Simulation summary

- FePSe3 (space group No. 148): r2SCAN+rVV10 lattice parameter a 6.083 Å, cell parameter along the c axis 18.74 Å, mass density 5.371 g/cm³, average distance from each atom to its closest neighbor 2.274 Å [measured: a = 6.26, c = 19.8 Å (trigonal layered MPX3, 300 K, hexagonal setting, powder XRD)]
- Bi2PCl2I, 2D sheet: PBEsol lattice parameter a 4.093 Å, unit-cell edge length b 8.241 Å, average distance from each atom to its closest neighbor 2.729 Å, thickness between the outermost atoms 8.545 Å
- geikielite (magnesium titanium trioxide) (space group No. 148), +2% biaxial strain parallel to (0001): PBE lattice parameter a 5.198 Å, cell parameter along the c axis 13.85 Å, mass density 3.694 g/cm³, average distance from each atom to its closest neighbor 1.931 Å, min. Ti–1NN distance 1.890 Å, longest Ti bond length in the first coordination shell 1.890 Å [measured: unstrained MgTiO3 (R-3): density = 3.85 g/cm³; unstrained MgTiO3 (ilmenite, R-3): a = 5.054, c = 13.898 Å (ceramic, hexagonal setting, X-ray diffraction)]
- NbTaCN (space group No. 156): PBE lattice parameter a 3.035 Å, cell parameter along the c axis 5.497 Å, mass density 11.35 g/cm³, average distance from each atom to its closest neighbor 2.216 Å, min. C–1NN distance 2.205 Å, longest C bond length in the first coordination shell 2.209 Å
- VTa4CN4 (space group No. 8), uniaxial strain ∥ [001]: -3%: r2SCAN lattice parameter a 12.49 Å, unit-cell edge length b 2.963 Å, cell parameter along the c axis 5.642 Å, mass density 13.46 g/cm³, average distance from each atom to its closest neighbor 2.147 Å, min. C–1NN distance 2.138 Å
- ZnMgSSe (space group No. 156), -2% biaxial strain parallel to (0001): PBE lattice parameter a 3.957 Å, cell parameter along the c axis 26.84 Å, mass density 3.663 g/cm³, average distance from each atom to its closest neighbor 2.428 Å, min. Mg–1NN distance 2.434 Å, longest Mg bond length in the first coordination shell 2.582 Å
- AlGaO3 (space group No. 8), uniaxial strain ∥ [001]: +0.8%: PBEsol lattice parameter a 12.01 Å, unit-cell edge length b 2.981 Å, cell parameter along the c axis 5.766 Å, mass density 4.798 g/cm³, average distance from each atom to its closest neighbor 1.829 Å, min. Ga–1NN distance 1.823 Å
- BeSO4 (space group I-4): PBEsol lattice parameter a 4.534 Å, cell parameter along the c axis 6.923 Å, mass density 2.452 g/cm³, average distance from each atom to its closest neighbor 1.501 Å [measured: a = 4.493, c = 6.894 Å (tetragonal), density = 2.443 g/cm³ (tetragonal)]
- PbB2GeO6 (space group No. 148), +1.5% biaxial strain parallel to (0001): PBEsol lattice parameter a 4.878 Å, cell parameter along the c axis 16.21 Å, mass density 5.928 g/cm³, average distance from each atom to its closest neighbor 1.557 Å, min. B–1NN distance 1.386 Å, longest B bond length in the first coordination shell 1.386 Å
- TaFeSe4 (space group No. 187): rev-vdW-DF2 lattice parameter a 3.389 Å, cell parameter along the c axis 12.30 Å, mass density 7.498 g/cm³, average distance from each atom to its closest neighbor 2.509 Å
- SnNiAg2 (space group No. 31): PBEsol lattice parameter a 4.557 Å, unit-cell edge length b 4.826 Å, cell parameter along the c axis 5.862 Å, mass density 10.13 g/cm³, average distance from each atom to its closest neighbor 2.745 Å, min. Ag–1NN distance 2.738 Å
- BST 50/50 (space group No. 225): r2SCAN lattice parameter a 7.915 Å, mass density 5.582 g/cm³, average distance from each atom to its closest neighbor 2.143 Å, min. Ba–1NN distance 2.798 Å, longest Ba bond length in the first coordination shell 2.798 Å
- SnGeSi10 (space group No. 8): PBE lattice parameter a 20.56 Å, unit-cell edge length b 3.951 Å, cell parameter along the c axis 6.852 Å, mass density 2.988 g/cm³, average distance from each atom to its closest neighbor 2.383 Å, ∠(a, c) of the conventional cell 109.4 °
- InLiTl2Cl6 (space group No. 164), under 4 GPa pressure: PBE lattice parameter a 6.789 Å, cell parameter along the c axis 5.902 Å, mass density 5.239 g/cm³, average distance from each atom to its closest neighbor 2.669 Å, min. In–1NN distance 2.502 Å, longest In bond length in the first coordination shell 2.502 Å
- SnSi6C7 (space group I-4m2): PBE lattice parameter a 3.161 Å, cell parameter along the c axis 31.47 Å, mass density 3.921 g/cm³, average distance from each atom to its closest neighbor 1.923 Å, min. C–1NN distance 1.891 Å, longest C bond length in the first coordination shell 2.130 Å
- Zn4Ni3Cu (space group No. 139): r2SCAN lattice parameter a 5.308 Å, cell parameter along the c axis 6.713 Å, mass density 8.798 g/cm³, average distance from each atom to its closest neighbor 2.518 Å, min. Cu–1NN distance 2.518 Å, longest Cu bond length in the first coordination shell 2.654 Å
- WGe2SiO8 (space group No. 44), under 4 GPa pressure: r2SCAN lattice parameter a 6.112 Å, unit-cell edge length b 6.234 Å, cell parameter along the c axis 5.923 Å, mass density 7.140 g/cm³, average distance from each atom to its closest neighbor 1.829 Å, mean W-site bond distance (CN = 6) 1.974 Å
- CsSbP2O8 (space group P-3), +1.6% uniaxial strain along [0001]: PBEsol lattice parameter a 4.840 Å, cell parameter along the c axis 9.355 Å, mass density 3.890 g/cm³, average distance from each atom to its closest neighbor 1.708 Å, min. Cs–1NN distance 3.140 Å, longest Cs bond length in the first coordination shell 3.140 Å [measured: unstrained CsSbP2O8 (P-3): a = 4.825, c = 9.226 Å (293 K, diffraction)]
- α-elemental gallium, -2.4% biaxial strain parallel to (001): PBEsol lattice parameter a 4.390 Å, unit-cell edge length b 7.464 Å, cell parameter along the c axis 4.599 Å, mass density 6.147 g/cm³, average distance from each atom to its closest neighbor 2.460 Å, min. Ga–1NN distance 2.460 Å [measured: Ga (Cmce): a = 4.521, b = 7.662, c = 4.527 Å (293 K, on the paper's own axes); unstrained Ga (face-centred orthorhombic, Cmce): density = 5.91 g/cm³ (293 K)]
- antimony sulfide bromide (space group No. 62), +1% biaxial strain parallel to (010): PBE+D3(BJ) lattice parameter a 8.262 Å, unit-cell edge length b 3.914 Å, cell parameter along the c axis 9.822 Å, mass density 4.888 g/cm³, average distance from each atom to its closest neighbor 2.656 Å, min. Sb–1NN distance 2.514 Å [measured: SbSBr (Pnma): a = 8.178, b = 3.934, c = 9.7 Å (diffraction, on the paper's own axes); unstrained SbSBr (Pnma): density = 4.94 g/cm³ (298 K, X-ray)]
- α-gallium(III) phosphate, under 8 GPa pressure: LDA lattice parameter a 4.539 Å, cell parameter along the c axis 10.71 Å, mass density 4.293 g/cm³, average distance from each atom to its closest neighbor 1.574 Å, min. O–1NN distance 1.530 Å, longest O bond length in the first coordination shell 1.532 Å [measured: GaPO4 (P3121) at ambient pressure: a = 4.9, c = 11.05 Å (single crystal), density = 3570 kg/m³, or 3.57 g/cm³]
- Bi2PtIn2 (space group No. 15), +2.4% biaxial strain parallel to (001): PBE lattice parameter a 12.35 Å, unit-cell edge length b 6.723 Å, cell parameter along the c axis 6.490 Å, mass density 10.39 g/cm³, average distance from each atom to its closest neighbor 2.877 Å, min. Bi–1NN distance 2.950 Å
- AuSbH4 (space group No. 65), under 4.5 GPa pressure: PBE+D3(BJ) lattice parameter a 6.160 Å, unit-cell edge length b 6.440 Å, cell parameter along the c axis 3.249 Å, mass density 8.317 g/cm³, average distance from each atom to its closest neighbor 1.874 Å, mean Sb-site bond distance (CN = 6) 2.121 Å
- Mn2DySi2 (space group No. 139): PBEsol lattice parameter a 3.852 Å, cell parameter along the c axis 10.14 Å, mass density 7.253 g/cm³, average distance from each atom to its closest neighbor 2.461 Å [measured: a = 3.923, c = 10.453 Å (ThCr2Si2 type, powder, X-ray diffraction)]
- cobalt rhodium oxide (space group No. 227): PBE lattice parameter a 8.556 Å, mass density 6.971 g/cm³, average distance from each atom to its closest neighbor 2.007 Å, min. Co–1NN distance 1.984 Å, longest Co bond length in the first coordination shell 1.984 Å [measured: a = 8.501 Å (spinel, quenched from 1073 K, X-ray diffraction)]
- Al2Mn2Ti3B3 (space group No. 166): PBE lattice parameter a 3.072 Å, cell parameter along the c axis 47.24 Å
- Sn2GeSeTe2 (space group No. 164): PBE lattice parameter a 4.356 Å, cell parameter along the c axis 10.67 Å, mass density 6.102 g/cm³, average distance from each atom to its closest neighbor 3.033 Å, min. Te–1NN distance 3.026 Å, longest Te bond length in the first coordination shell 3.179 Å
- Hf2Ba2O5S (space group No. 47), under 9 GPa pressure: PBE lattice parameter a 4.104 Å, unit-cell edge length b 4.645 Å, cell parameter along the c axis 8.246 Å, mass density 7.857 g/cm³, average distance from each atom to its closest neighbor 2.248 Å, min. O–1NN distance 2.032 Å
- NaTlO (space group P63mc), -0.5% biaxial strain in the (0001) plane: PBEsol lattice parameter a 3.450 Å, cell parameter along the c axis 11.42 Å, mass density 6.864 g/cm³, average distance from each atom to its closest neighbor 2.344 Å, min. Tl–1NN distance 2.448 Å, longest Tl bond length in the first coordination shell 2.448 Å
- Hf2SnBaO6 (space group No. 123), under 5 GPa pressure: PBE lattice parameter a 4.140 Å, cell parameter along the c axis 8.274 Å, mass density 8.304 g/cm³, average distance from each atom to its closest neighbor 2.235 Å, mean Sn-site bond distance (CN = 12) 2.920 Å
- trirutile Cr2TeO6, +1.5% biaxial strain parallel to (001): PBE (remark: not the ground state) lattice parameter a 4.664 Å, cell parameter along the c axis 9.075 Å, mass density 5.511 g/cm³, average distance from each atom to its closest neighbor 1.973 Å, min. Te–1NN distance 1.967 Å, longest Te bond length in the first coordination shell 2.002 Å [measured: unstrained Cr2TeO6 (P42/mnm): a = 4.546, c = 9.014 Å (diffraction)]
- Ge5SiN8 (space group No. 166): PBE lattice parameter a 5.820 Å, cell parameter along the c axis 14.23 Å, mass density 6.004 g/cm³, average distance from each atom to its closest neighbor 1.926 Å